Simulation summary

At the DFT (r2SCAN) level, CsCd(CO3)2 (C2/c, No. 15) shows a volume of 15.3 Å³/atom.
At the DFT (r2SCAN) level, NaCoTiSe3 (P21/m, No. 11) shows a volume of 20.9 Å³/atom.
At the DFT (r2SCAN) level, NdMn2Ge2 (I4/mmm) shows a volume of 19.0 Å³/atom.
At the r2SCAN+rVV10 level, C9H10ClN3O (P-1, No. 2) shows a volume of 9.1 Å³/atom. As measured, C9H10ClN3O (P-1) has a volume of 9.92 Å³/atom (293 K, diffraction).
At the DFT (r2SCAN) level, Ru2GeSi (Fm-3m, No. 225) shows a volume of 13.0 Å³/atom.
At the DFT (r2SCAN) level, YSc2Cu2Ga2 (R-3m) shows a volume of 19.1 Å³/atom.
According to DFT (r2SCAN), MnAuSb (F-43m) has a volume of 21.2 Å³/atom. When it is measured, the volume is 21.58 Å³/atom (diffraction).
At the DFT (r2SCAN) level, SrZnAl (Pnma, No. 62) shows a volume of 24.2 Å³/atom.
According to r2SCAN+U, Sr5Ca3Mn6Fe2O24 (Pm, No. 6) has a volume of 10.9 Å³/atom.
At the DFT (r2SCAN) level, Y12Co5Sn (Immm, No. 71) shows a volume of 24.8 Å³/atom.
According to DFT (r2SCAN), LaY3Al8 (R3m, No. 160) has a volume of 20.8 Å³/atom.
At the r2SCAN+rVV10 level, La4CoC (P2/m, No. 10) shows a volume of 28.9 Å³/atom.